Simulation summary

Task: estimate the r²SCAN+rVV10 result for ReSnS2Se2 [P3m1].
Answer: computed band gap 0.0 eV

Q: What does GW (G₀W₀@PBE) give for moschelite (dimercury diiodide) (external pressure of 2 GPa)?
A: The computed smallest direct gap is 2.418 eV.

Task: estimate the DFT-LDA result for SiO2 (silicon(IV) oxide) [P6322] ((10-10) biaxial strain, ε = +2.4%).
Answer: volume 15 Å³ per atom
In the lab, unstrained SiO2 (P3221) shows a volume of 12.57 Å³/atom (diffraction).

Task: estimate the DFT-LDA result for Pb3Se2Te [C2/m] (biaxially strained by +2% in the (001) plane, cell otherwise fixed) (remark: doubtful: the gap is so narrow that the bands may be inverted).
Answer: mean electron effective mass 0.12 electron masses

Task: estimate the r2SCAN meta-GGA result for AlSc2N3 [P4/mmm].
Answer: elastic constant C33 414.6 GPa, elastic constant C44 200.1 GPa, Poisson's ratio (Hill average) 0.188, longitudinal speed of sound in a polycrystal 10.42 km/s, transverse speed of sound in a polycrystal 6.458 km/s and elastic Debye temperature 968.5 K

Task: estimate the PW91 result for RuHfSr2O6 [I4/m].
Answer: net magnetic moment 0.2 μB per atom

Task: estimate the MACE-MPA-0 (machine-learned potential) result for Ge2Sc2Te5 [P-3m1] (remark: doubtful: it includes the strain energy of another functional's geometry).
Answer: formation energy -0.7 eV per atom

Q: What does HSE06@PBE give for montroydite (HgO) [Pnma] (+2.25% shear strain between [001] and [100])?
A: The computed smallest direct gap is 2.709 eV.